| Compound | Space group | Case | observed | Theory | Result |
|---|---|---|---|---|---|
| titanium orthosilicate (TiSiO$_4$) | F-43m | - | - | revPBE | calculated smallest direct gap 4.324 eV |
| SiGe | Imm2 | - | - | GFN1-xTB (tight binding) | volume 23.2 Å³ per atom |
| LaYSc$_2$O$_6$ | R32 | - | - | PBEsol | formation energy -3.59 eV per atom |
| CsCu$_2$Cl$_3$ | Cmcm | - | CsCu2Cl3 (Cmcm): optical gap 4.33 eV (film, 90 K, optical absorption) | r2SCAN | calculated smallest direct gap 2.311 eV |
| Sr$_2$TiSnO$_6$ | Fm-3m | +1% biaxial strain in the (001) plane | - | PBEsol | volume 12.8 Å³ per atom |
| YSc$_2$In$_3$N$_6$ | Cm | +2.4% biaxial strain in the (001) plane | - | HSE03 | calculated smallest direct gap 2.088 eV |
| LiBGeO$_4$ | I-4 | -1.2% biaxial strain in the (001) plane | - | SevenNet-0 (machine-learned potential) | lowest optical phonon at the zone centre (negative if imaginary) 218.1 cm⁻¹ |
| Ga$_4$C | P-43m | - | - | LDA | formation energy 0.54 eV per atom |